Simulation summary

| crystal | space group | case | theory | result | experiment |
|---|---|---|---|---|---|
| orthorhombic Co<sub>2</sub>P | - | - | PET-OMat-S (machine-learned potential) | volume 10.7 Å³ per atom | volume = 10.92 Å³/atom (diffraction) |
| GeSi2N4 | P21/m | (010) surface, 7.4 Å film | rev-vdW-DF2 | ionization potential 6.05 eV | - |
| monoclinic Ga₄InAlP₄As₂ | Cm | selenium dopant on a phosphorus site (next to 1 Al and 3 Ga), on 1 of 12 sublattice sites | DFT-PBEsol | calculated widest gap near the Fermi level 1.055 eV; calculated gap between filled and empty levels 0.000 eV | - |
| elpasolite Cs<sub>2</sub>LiLuCl<sub>6</sub> | - | Bi<sub>Lu</sub> defect, site fraction 1/4 | DFT-PBE | lattice constant a 10.60 Å; mean distance from the doped site to its 6 nearest neighbours 2.724 Å; change in volume per atom 1.413 % | - |